Simulation summary

compound  space group  system  theory  remark  result  expt.
hexagonal AuPdBa2P2  P-6m2  at 6 gigapascals  rev-vdW-DF2  without LO-TO splitting  highest optical phonon frequency at Γ 288 cm-1  -
rhombohedral Sn2Pb3Se4Te  R3m  -  LAK  doubtful: it includes the strain energy of another functional's geometry  heat of formation -0.5 eV per atom  -
tetragonal PdCoMn4Ta6  I4/mmm  -  PET-OMat-S (machine-learned potential)  without LO-TO splitting  highest optical phonon frequency at Γ 283 cm-1  -
orthorhombic LuSbO4  Cmmm  -  DFT (r2SCAN)  without LO-TO splitting  highest optical phonon frequency at Γ 771 cm-1  -
HgZnSeTe  I212121  at 8 GPa  Stillinger-Weber (force field)  without LO-TO splitting  highest optical phonon frequency at Γ 331 cm-1  -
rhombohedral Ca2BaSi6  R-3  -  hybrid DFT (HSE06)  -  calculated band-gap energy 0.0 eV  -
Rb5CuO2Te  P4/mmm  -  hybrid DFT (HSE06)  -  crystal density 3.622 g cm⁻³; average nearest-neighbour interatomic distance 2.603 Å; lattice parameter a 5.670 Å; cell parameter along the c axis 9.275 Å; mean Cu-site bond distance (CN = 2) 1.794 Å  -
cubic InPd2Mn  Fm-3m  (001) biaxial strain, ε = -0.75%  DFT (PBEsol)  -  magnetization M 1.0 μB per atom  -
rhombohedral ZnMgO2  R3m  -4.5% axial strain in the [11-20] direction  SCAN  -  calculated band-gap energy 2.1 eV  ZnMgO2 (alloy, P63mc): band gap 4.5 eV (film)
rhombohedral Cd4SSe2Te  R3m  (10-10) biaxial strain, ε = +1%  DFT (r2SCAN)  -  lowest zone-center optical phonon frequency (negative if imaginary) 24.58 cm-1  -
tetragonal CdZr5  P4/mmm  -  MS-PBEl  -  density of electronic states g(E) within roughly 0.2 eV on either side of the Fermi level 1.149 states/eV per atom  -
Mg2PbSiP4  I-4  -  MACE-MPA-0 (machine-learned potential)  -  heat of formation -0.3 eV per atom  -